First-principles data

| Formula | Space group | Case | Method | Remark | Result | experimental value |
|---|---|---|---|---|---|---|
| WMoO6 | Pm | - | rev-vdW-DF2 | - | computed electronic band gap 1.4 eV | - |
| MnAs | Pnma | -1.5% biaxial strain in the (001) plane, other dimensions held | GGA-PBEsol | - | mean NN distance 2.318 Å; shortest As–neighbor distance in the first coordination shell 2.318 Å; longest As–X distance (X = first-shell neighbor) 2.513 Å | - |
| ReMo₃S₈ | Imm2, No. 44 | +2.4% uniaxial strain along [100], other dimensions held | GFN1-xTB (tight binding) | doubtful: it relaxed to a cell whose proportions differ from the given one's by over 8% | electronic density of states near the Fermi level (within about 0.4 eV) 0.226 states/eV per atom; E_strained − E_unstrained 4.176 meV/atom; axial stress under uniaxial loading (tensile positive) 3.061 GPa | - |
| AgCu₃Cl₄ | P4̄3m, No. 215 | - | GFN1-xTB (tight binding) | - | electron effective mass m* 0.55 m_e | - |
| Cu₂YLaSb₄ | P4mm, No. 99 | +2.4% uniaxial strain along [100] | DFT-LDA | - | electronic density of states near the Fermi level (within about 0.2 eV) 0.331 states/eV per atom; E_strained − E_unstrained 3.528 meV/atom; axial stress under uniaxial loading (tensile positive) 1.966 GPa | - |
| TiGeSi | F222, No. 22 | +3% uniaxial strain along [001], other dimensions held | PET-OMat-S (machine-learned potential) | - | E_strained − E_unstrained 12.56 meV/atom; axial stress under uniaxial loading (tensile positive) 8.335 GPa | - |
| Ba2ZrTiO6 | P4mm | -1% biaxial strain in the (110) plane | PET-OMAD-S (machine-learned potential) | - | lowest ω_opt(Γ) (< 0 if imaginary) 88.88 cm-1 | - |
| ZnMgGe₂O₄ | Pm, No. 6 | Pm order with 42% unlike pairs | DFT-LDA | doubtful: it includes the strain energy of another functional's geometry | relative energy vs. the Pm ordering with 50% heteroatomic pairs -108.2 meV/atom | - |
| Mn₄Ca₅O₉ | Cm, No. 8 | - | PBE+U | - | formation energy from the elements -2.7 eV atom⁻¹ | - |
| Ni₅Pd₃Si₈ | Pm, No. 6 | - | PW91 | doubtful: it includes the strain energy of another functional's geometry | formation energy from the elements -0.5 eV atom⁻¹ | - |
| BiSbS₃ | - | ultrathin sheet | WC | - | computed min. direct gap 1.166 eV | - |
| Al₃InO₆ | R3̄, No. 148 | R-3 order with 12% unlike pairs | GGA-PBE | - | relative energy vs. the R3 ordering with 50% heteroatomic pairs 0.528 meV/atom | - |
| awaruite (FeNi₃) | - | - | r²SCAN | doubtful: it includes the strain energy of another functional's geometry | formation energy from the elements -0.1 eV atom⁻¹ | - |
| NbTaCN | P6₃mc, No. 186 | +0.8% biaxial strain in the (0001) plane | PET-OMat-S (machine-learned potential) | - | mean atomic volume 11 Å³/atom | - |
| Ga₂Co₃CrW₂ | Pn3̄m, No. 224 | - | GGA-PBE | - | net magnetic moment μ 0.2 Bohr magnetons per atom | - |
| SnGe4C | P21 | - | r²SCAN | - | mean atomic volume 20 Å³/atom | - |
| Ga₂NP | P4̄m2, No. 115 | - | r2SCANh | - | computed min. direct gap 0.358 eV | - |
| Li₆CS | P6̄m2, No. 187 | - | PET-OMat-S (machine-learned potential) | - | mean atomic volume 12 Å³/atom | - |
| GeSi₄C₅ | I4̄, No. 82 | - | GFN1-xTB (tight binding) | - | hole effective mass (harmonic mean over directions) 0.701 m_e; modulus of rigidity (Hill average) 132.0 GPa; aggregate Young's modulus Y (VRH) 323.5 GPa; single-crystal elastic constant C11 346.6 GPa; single-crystal elastic constant C12 107.0 GPa | - |
| neodymium hexaboride (NdB₆) | Pm3̄m, No. 221 | - | GGA-PBEsol | - | net magnetic moment μ 0.5 Bohr magnetons per atom | - |
| ZrCa₂GeO₆ | Amm2, No. 38 | - | MACE-MPA-0 (machine-learned potential) | doubtful: it relaxed to a cell whose proportions differ from the given one's by over 8% | lowest ω_opt(Γ) (< 0 if imaginary) -50.86 cm-1 | - |
| hcp titanium | - | - | r²SCAN | - | mean atomic volume 17 Å³/atom | volume = 17.66 Å³/atom (diffraction) |
| TaPb₂ScO₆ | Pmm2, No. 25 | -1% uniaxial strain along [100] | r²SCAN | - | longest Ta–X distance (X = first-shell neighbor) 2.012 Å; avg. transverse strain εT 0.412 % | - |
| SiTeO₄ | Cmmm, No. 65 | - | MACE-MPA-0+D3(BJ) (machine-learned potential) | - | K0 226 GPa | - |
| Sn2Te2SeS | Pm | - | GGA-PBE | - | ρ 5.349 g/cm3; mean NN distance 2.780 Å; lattice parameter a 6.849 Å; cell parameter along the b axis 3.942 Å; cell angle beta (conventional cell) 90.11 °; mean distance between the tin site and the 6 closest atoms 2.838 Å | - |
| CuZr | Cm | - | EAM (force field) | doubtful: it relaxed to a cell whose proportions differ from the given one's by over 8% | mean atomic volume 18 Å³/atom | - |
| H₂MnFeO₄ | Pmc2₁, No. 26 | -1.5% uniaxial strain along [010] | r²SCAN | - | longest H–X distance (X = first-shell neighbor) 0.995 Å; avg. transverse strain εT 0.361 % | - |
| PdPtCoFe₉ | Pm, No. 6 | - | GGA-PBEsol | - | mean atomic volume 12 Å³/atom | - |
| rhombohedral germanium monotelluride | - | -1% biaxial strain in the (0001) plane | DFT-LDA | - | E_strained − E_unstrained 1.825 meV/atom; direction-averaged in-plane stress σip (positive for tension) -1.108 GPa | - |
| NbSSe | - | ultrathin sheet, +4.5% uniaxial strain in its plane, at right angles to a shortest lattice vector | GFN1-xTB (tight binding) | - | electronic density of states near the Fermi level (within about 0.2 eV) 1.514 states/eV per atom; E_strained − E_unstrained 7.126 meV/atom; σ2D (uniaxial, tensile positive) 1.616 N/m | - |
| cinnabar-type mercuric selenide | P3₁21, No. 152 | +3% biaxial strain in the (10-10) plane | r2SCAN+D3(BJ) | - | mean atomic volume 27 Å³/atom | unstrained HgSe (F-43m): volume = 28.07 Å³/atom (diffraction) |
| Zn₃CdO₄ | P3m1, No. 156 | +0.75% biaxial strain in the (0001) plane | GGA-PBEsol | - | E_strained − E_unstrained 0.506 meV/atom; direction-averaged in-plane stress σip (positive for tension) 1.335 GPa | - |